First-principles data

[PBE+D3] Al1 Ga3 N4 (P3m1): computed band gap = 2.26 eV [observed: Al0.25Ga0.75N (alloy): optical gap = 4.2 eV (film, nanostructure, 10 K, approximate absorption edge, waveguide layer in GaN quantum dot heterostructure, photoluminescence excitation)]
[PBEsol] Ag1 Cu2 Ni1 (I-4m2), +2.4% uniaxial strain along [110]: computed band gap = 0.00 eV
[HSE06@PBE] CdZn3S4 (P3m1): computed band gap = 2.50 eV [observed: Cd0.25Zn0.75S (alloy, P63mc): band gap = 3.2 eV (film, optical absorption)]
[optB88-vdW] HfNI, sheet, +2% biaxial strain in its plane: computed band gap = 1.12 eV
[HSE06@PBE] C1 K4 Pb1 Te1 (R3m), on the lattice of K4PbCSe: computed band gap = 1.45 eV
[PBEsol] Ga2 S2 Te1 (I41md), +2.4% biaxial strain in the (001) plane: computed band gap = 2.03 eV
[r2SCAN] Hf2 K1 O6 Sc1 (Amm2), at 10 GPa: computed band gap = 4.01 eV
[GW (G0W0@PBE)] rock-salt lead telluride: computed band gap = 1.03 eV [observed: band gap = 0.31 eV (direct)]
[PBE0@PBE] InB2N3 (Cmc21), +1.5% biaxial strain in the (100) plane, other dimensions held: computed band gap = 2.39 eV
[GW (G0W0@PBEsol)] 4H-silicon carbide, +0.75% biaxial strain in the (0001) plane: computed band gap = 3.17 eV [observed: unstrained SiC (4H, P63mc): band gap = 3.2 eV (scanning tunnelling spectroscopy)]
[HSE06] Li1 Na1 Te2 (P63/mmc), at 1.5 GPa: computed band gap = 0.52 eV
[TPSS] Mo1 S4 W1 (P-6m2), +2% biaxial strain in the (0001) plane, other dimensions held: computed band gap = 0.57 eV [observed: unstrained Mo1 S4 W1 (alloy, P63/mmc): band gap = 1.4 eV (photoluminescence at ambient conditions)]